First-principles data

Q: What does PET-OMat-S (machine-learned potential) give for ordered Mn2Ga0.5Al0.5 (space group Cmmm, No. 65) (-3.6% (001) biaxial strain)?
A: The volume is 11 Å³/atom.

Task: estimate the PBEsol+DMFT result for Ni2Ge (dinickel germanide) (space group P6_3/mmc, No. 194).
Answer: largest lasting moment of a d shell in the paramagnet 0.080 μB, largest instantaneous moment of a d shell 0.994 μB and mass enhancement of the quasiparticles 1.353

Task: estimate the PET-OMAD-S (machine-learned potential) result for Sn5Si2C (space group P3m1, No. 156) (4 GPa).
Answer: volume 24 Å³/atom

Q: What does LDA give for CdZn3Se2STe (space group Cm, No. 8) (remark: without LO-TO splitting)?
A: The highest zone-center phonon frequency is 287 cm-1.

Q: What does LDA give for VMn2 (space group I4/mmm, No. 139)?
A: The formation energy is -0.1 eV/atom.

Q: What does AM05 give for Fe2Pt3 (space group I4/mmm, No. 139)?
A: The density of states within about 0.2 eV of the Fermi level is 0.723 states/eV per atom, the spin polarisation near the Fermi level is -36.09 % and the largest spin moment on one atom is 2.963 μB.

Q: What does r²SCAN give for MgHg5Se4Te2 (space group P3m1, No. 156)?
A: The volume is 31 Å³/atom.

Task: estimate the PET-OMat-S+D3(BJ) (machine-learned potential) result for ordered HgS0.8Te0.2 (space group I-4, No. 82) (remark: without LO-TO splitting).
Answer: highest zone-center phonon frequency 269 cm-1

Q: What does LDA give for ZrNbAlC (space group P6_3mc, No. 186)?
A: The volume is 15 Å³/atom.

Q: What does HSE12s give for ZnO (zinc oxide) (space group F-43m, No. 216) (under uniaxial strain of +3% in the [001] direction)?
A: The computed band gap is 2.8 eV.
In experiments on unstrained ZnO (zinc blende, F-43m), the band gap is 3.27 eV.

Task: estimate the PBEsol result for V4ZnC2S (space group P-6m2).
Answer: density of states within about 0.2 eV of the Fermi level 0.679 states/eV per atom, shear modulus (Hill average) 124.8 GPa, Young's modulus (Hill average) 306.6 GPa, elastic constant C11 366.1 GPa, elastic constant C12 85.07 GPa and elastic constant C13 126.2 GPa

Task: estimate the PBEsol result for CaZrPt2Sn (space group I-4m2, No. 119).
Answer: elastic constant C33 195.7 GPa, elastic constant C44 24.01 GPa, Poisson's ratio (Hill average) 0.386, longitudinal speed of sound in a polycrystal 3.975 km/s, transverse speed of sound in a polycrystal 1.711 km/s and elastic Debye temperature 206.5 K

Task: estimate the r2SCAN+SOC result for HfNi4Cu (space group F-43m, No. 216) (lattice parameters set to TaNi4Cu values).
Answer: density of states within about 0.2 eV of the Fermi level 0.555 states/eV per atom

Task: estimate the r²SCAN result for Cd2Fe3Si (space group R-3m) (+2.4% biaxial strain in the (0001) plane, other dimensions held).
Answer: lowest optical phonon at the zone centre (negative if imaginary) 98.08 cm⁻¹

Task: estimate the HSE06 result for Rh2O3(II)-type indium(III) oxide (+3% biaxial strain parallel to (010), zero out-of-plane strain).
Answer: mean distance to the nearest neighbour 2.161 Å, shortest distance from O to its first shell of neighbours 2.158 Å and longest distance from O to its first shell of neighbours 2.361 Å

Task: estimate the PBEsol result for Be2AsN3 (space group Cmc21) (remark: without LO-TO splitting).
Answer: highest zone-center phonon frequency 828 cm-1

Task: estimate the r²SCAN result for CaLaPdZn2 (space group Imm2).
Answer: lattice constant a 4.748 Å, lattice constant b 5.009 Å, lattice constant c 9.442 Å, density 6.155 g/cm³, mean distance to the nearest neighbour 2.757 Å and shortest distance from La to its first shell of neighbours 3.032 Å

Q: What does r2SCAN+SOC give for ZrTiAg (space group I4mm)?
A: The density of states within about 0.2 eV of the Fermi level is 0.598 states/eV per atom and the mean Fermi velocity is 3.517 10⁵ m/s.

Q: What does vdW-DF3-opt2 give for Ir2Hg5 (space group C2/m)?
A: The density of states within about 0.2 eV of the Fermi level is 0.629 states/eV per atom.

Task: estimate the rVV10 result for Se5S3 (space group P1, No. 1) (remark: doubtful).
Answer: hole mass (harmonic mean over directions) 0.857 m_e

Q: What does PET-OMAD-S (machine-learned potential) give for MgRhZn (space group Amm2, No. 38) (+1% (100) biaxial strain)?
A: The lowest optical phonon at the zone centre (negative if imaginary) is 75.17 cm⁻¹.

Q: What does r2SCAN+rVV10 give for CuSiO3 (copper metasilicate) (space group Pmma, No. 51) (+1% (001) biaxial strain) (remark: not the ground state)?
A: The net magnetic moment is 0.2 μB/atom.

Task: estimate the HSE06 result for Mn3FeNi2 (space group P4/mmm) (remark: doubtful: it relaxed to a cell whose proportions differ from the given one's by over 8%).
Answer: net magnetic moment 2.8 μB/atom

Task: estimate the r²SCAN result for Sc6Sn2N (space group Fm-3m).
Answer: Poisson's ratio (Hill average) 0.294, longitudinal speed of sound in a polycrystal 5.437 km/s, transverse speed of sound in a polycrystal 2.935 km/s and elastic Debye temperature 358.4 K

Q: What does PBEsol give for ordered In0.75Al0.25P (space group Pm, No. 6) (remark: without LO-TO splitting)?
A: The highest zone-center phonon frequency is 410 cm-1.

Task: estimate the PBEsol result for HfIn3N4 (space group Pm-3m, No. 221).
Answer: longitudinal speed of sound in a polycrystal 5.357 km/s, transverse speed of sound in a polycrystal 2.673 km/s and elastic Debye temperature 383.1 K

Task: estimate the r²SCAN result for TiNbPd4 (space group Pmmm).
Answer: electron-phonon coupling constant λ 0.483 and electrons' mean free path at 300 K 5.930 nm

Q: What does PBEsol give for SrHfV2O8 (space group C2/m, No. 12) (uniaxial strain ∥ [001]: +1.5%, transverse dimensions constant) (remark: without LO-TO splitting)?
A: The highest zone-center phonon frequency is 958 cm-1.

Task: estimate the LDA+U result for Hg4SSe3 (space group P3m1).
Answer: computed band gap 0.0 eV

Task: estimate the r²SCAN result for wurtzite gallium phosphide (+1% (11-20) biaxial strain).
Answer: computed band gap 1.7 eV
In the lab, GaP (P63mc) shows a band gap of 2.19 eV (nanostructure, film, 10 K, photoluminescence excitation).

Q: What does MACE-MPA-0+D3(BJ) (machine-learned potential) give for Li2Zn2AsP (space group Cm)?
A: The bulk modulus is 74 GPa.

Task: estimate the r²SCAN result for CsNaCdSe2 (space group I-4m2, No. 119).
Answer: hole mass (harmonic mean over directions) 0.681 m_e